DFT results

## La-Co-In-Ga compound La2Co4InGa3 in P-4m2, -0.5% [001] uniaxial strain
r2SCAN results
volume: 17.7 Å³ per atom

## MgSiO3 post-perovskite in Cmcm
vdW-DF results
volume: 8.6 Å³ per atom
experiment: MgSiO3 (Pbca): volume = 10.41 Å³/atom (diffraction)

## Hf-Sn compound Hf3Sn in Pm-3n
r2SCAN results
volume: 21.5 Å³ per atom

## Hg2Cd2S3Te in Cm
vdW-DF-C09 results
volume: 27.5 Å³ per atom